Simulation summary

When ZnSe (P42/mnm) (+1.5% biaxial strain in the (100) plane) is calculated with HSE06, the theoretical energy gap is 2.34 eV. Experiment gives unstrained ZnSe (cubic, F-43m) a band gap of 2.8 eV.
When Co2CrMn5Mo4 (No. 12) is calculated with HSE06, the theoretical energy gap is 0.00 eV.
When HfTi4N5 (Immm) is calculated with rev-vdW-DF2, the theoretical energy gap is 0.00 eV.
When CH6BF4N3 (No. 160) (at p = 2 GPa) is calculated with HISS, the theoretical energy gap is 8.22 eV. Experimentally, CH6BF4N3 (R3m) at ambient pressure has an optical gap of 6.42 eV (UV transmission cut-off edge).